Calculated properties

Q: What does DFT-LDA give for a nanosheet of ordered Sn0.5Ge0.5S (space group Pmc2_1) (1-layer) (remark: doubtful)?
A: The CBM depth below vacuum is 3.2 eV.

Task: estimate the DFT (PBE) result for a (10-11)-oriented α-Bi surface (film 11.3 angstroms in thickness) (remark: doubtful).
Answer: electron work function 4.3 eV
When Bi (R-3m) is measured, the work function is 4.22 eV (relatively uncertain value, photoemission).

Q: What does DFT-LDA give for a (110)-oriented film of CHf (roughly 10 Å in thickness, outermost C sites occupied by N)?
A: The mean NN distance is 2.181 Å, the separation of the outermost nuclei along the surface normal is 7.813 Å and the nearest-neighbour distance from a substitution site to the rest of the slab is 2.173 Å.

Task: estimate the DFT (PBE) result for Al2O6Zn3 (space group Cm).
Answer: unit-cell edge length a 5.444 Å, cell length b 3.142 Å, unit cell dimension c 14.11 Å, mass density 4.804 g/cc, mean NN distance 1.946 Å and average bond length from Al to its 5 closest atoms 1.948 Å

Q: What does DFT (PBE) give for SiVW (space group P-62m)?
A: The calculated band gap is 0.0 eV.

Task: estimate the HSE06@PBE result for a nanosheet of O3PbSn2 (space group P2_1/m) (2L).
Answer: IP 5.0 eV

Task: estimate the DFT (r2SCAN) result for STeTi (space group P3m1) (remark: doubtful).
Answer: density of states within about 0.2 eV of the Fermi energy 0.319 states/eV per atom

Q: What does rVV10 give for OPtSe (space group P3m1)?
A: The elastic modulus C44 is 33.69 GPa.

Q: What does WC give for thenardite (Na2O4S)?
A: The calculated band gap is 5.5 eV.

Task: estimate the DFT (PBE) result for Cu2HgSiSe4 (space group I-4).
Answer: unit-cell edge length a 5.723 Å and unit cell dimension c 11.46 Å

Task: estimate the DFT (PBEsol) result for AsSSe2Tl3 (space group Cm).
Answer: E_f -0.3 eV/atom

Task: estimate the DFT (PBEsol) result for a (11-20)-oriented C2SiZr surface (space group P6_3mc) (film 8.2 angstroms in thickness) (remark: doubtful: the cells may differ in a second way, such as a distortion that only some of them made, so their differences needn't come from the stated change).
Answer: surface energy γ 1.2 J/m^2

Q: What does r2SCAN+D3(BJ) give for a nanosheet of GeSSe5Sn2 (space group Cm) (1-layer)?
A: The calculated band gap is 0.8 eV.

Q: What does SevenNet-0 (machine-learned potential) give for a neutral missing phosphorus atom (site 2 of 4) in ordered Al0.75Ga0.25P (space group Cm) (32 atoms per supercell, pure elements as reference)?
A: The E_form is 3.5 eV.

Task: estimate the rev-vdW-DF2 result for a sheet of SnGeSe2 (space group P21/m) (2 layers).
Answer: mh* (harmonic average over directions) 0.263 m0

Task: estimate the PBE+D3(BJ) result for GaS (space group R3m).
Answer: V/N 22 Å^3/atom
Experiment gives GaS (P63/mmc) a volume of 21.57 Å³/atom (diffraction).